| Crystal | Space group | System | Functional | Remark | Result | measured |
|---|---|---|---|---|---|---|
| L10 FePt | P4/mmm | at 3 GPa | WC | - | calculated band-gap energy 0.00 eV | - |
| B4N3P | Cm | -0.5% (001) biaxial strain | GW (G₀W₀@r2SCAN) | - | calculated band-gap energy 1.97 eV | - |
| ScLa2Y | P4/mmm | - | optB88-vdW | - | formation energy per atom 0.08 eV per atom | - |
| wurtzite CdO | P63mc | - | AM05 | - | lowest zone-center optical phonon frequency (negative if imaginary) 55.81 cm⁻¹ | - |
| SrRu2Si2 | I4/mmm | - | HSE06 | - | bulk modulus B 78 GPa | - |
| α-copper(I) gallium oxide | - | - | r2SCAN+D3(BJ)-ATM | - | atomic volume 10.8 Å3/atom | volume = 11.32 Å³/atom (diffraction) |
| Mg2GeSiN4 | I-4 | - | TASK | doubtful | hole effective mass (harmonic mean over directions) 1.455 m0 | - |
| AlB2N3 | Imm2 | - | r2SCAN | - | maximum first-shell Al–neighbour separation r_max 1.864 Å | - |
| RhIrAl2 | Fm-3m | - | r2SCAN | - | crystal density 10.88 g/cm^3; average nearest-neighbor distance ⟨d_NN⟩ 2.587 Å; unit-cell parameter a 5.974 Å; ⟨d_NN⟩ (Ir site, 8-fold coordination) 2.587 Å | - |
| In5GaP4Sb2 | C222 | - | PBEsol | without LO-TO splitting | maximum zone-center phonon frequency (no LO-TO splitting) 322 cm⁻¹ | - |
| TiSnO4 | I-4m2 | - | HSE06 | - | calculated band-gap energy 3.93 eV | - |
| cubic magnesium dioxide | - | - | r2SCAN | without LO-TO splitting | maximum zone-center phonon frequency (no LO-TO splitting) 910 cm⁻¹ | - |
| Nb2Mo3Al | R-3m | - | PET-OMat-S (machine-learned potential) | - | bulk modulus B 194 GPa | - |
| MoCuAl | Imma | - | r2SCAN | - | crystal density 7.674 g/cm^3; average nearest-neighbor distance ⟨d_NN⟩ 2.534 Å; unit-cell parameter a 4.770 Å; lattice parameter b 4.990 Å; unit-cell parameter c 6.781 Å; ⟨d_NN⟩ (Mo site, 16-fold coordination) 2.877 Å | - |
| In3GaP2As2 | Amm2 | +3.38% [100]/[010] shear strain | r2SCAN | - | calculated band-gap energy 0.40 eV | - |
| ZrSn3S8 | R-3m | - | r2SCAN+D3(BJ) | - | hole effective mass (harmonic mean over directions) 1.002 m0 | - |
| Zr6C5 | C2/m | - | PBEsol | - | bulk modulus B 197 GPa | - |
| ordered In0.6Al0.4As | R3m | +1.5% axial strain in the [0001] direction | PBEsol | without LO-TO splitting | maximum zone-center phonon frequency (no LO-TO splitting) 351 cm⁻¹ | - |
| MgSc2Zr | P4/mmm | - | PBEsol | - | elastic stiffness c13 46.77 GPa; elastic stiffness c33 77.68 GPa; elastic stiffness c44 52.39 GPa; direction-averaged Drude plasma frequency 3.265 eV; basal-plane Drude plasma energy ħω_p 3.665 eV; Drude plasma energy ħω_p along the c axis 2.263 eV | - |
| ordered Bi2Te1.5S1.5 | Pmn21 | +2.25% [010]/[100] shear strain | GLLB-SC | - | calculated minimum direct energy gap 1.502 eV | unstrained Bi2Te1.5S1.5 (alloy, R-3m): band gap = 0.2 eV (ARPES at 10-80 K) |
| Sr2Ga2Si2PN5 | P1 | on the lattice of Sr2Al2Si2PN5 | DSH | - | calculated band-gap energy 4.10 eV | - |
| TaNi | P4/nmm | - | vdW-DF | - | calculated band-gap energy 0.00 eV | - |
| Ta2NiAu | P4mm | - | r2SCAN-L | - | near-Fermi-level density of states (DOS, window half-width ≈ 0.2 eV) 0.652 states/eV per atom; mean magnitude of the group velocity on the Fermi surface 2.856 10⁵ m/s | - |
| MgCdZn2Te4 | P-42m | - | PBEsol | - | calculated band-gap energy 1.21 eV | - |
| Mg4RhAg | P4/mmm | at 4.5 GPa | PBEsol | - | atomic volume 16.7 Å3/atom | - |
| platinum | - | - | PBEsol | - | atomic volume 15.0 Å3/atom | volume = 15.09 Å³/atom (diffraction) |
| CaZn2O3 | Immm | - | PBEsol+D3 | - | electron band mass 0.28 m0 | - |
| CSi3 | P3m1 | - | HISS | - | near-Fermi-level density of states (DOS, window half-width ≈ 0.4 eV) 0.082 states/eV per atom | - |
| zirconium nitride bromide | R-3m | - | DD-r2SCANH+SOC | - | calculated band-gap energy 2.81 eV | - |
| Ti2RhPtPb2 | P-6m2 | lattice parameters set to Ti2RhPtAl2 values | PBEsol | - | near-Fermi-level density of states (DOS, window half-width ≈ 0.2 eV) 0.643 states/eV per atom | - |
| AlGeTe | R-3m | - | HLE16 | - | hole effective mass (harmonic mean over directions) 0.363 m0 | - |
| TaTiNbAu | P4mm | - | SOGGA11 | - | atomic volume 17.7 Å3/atom | - |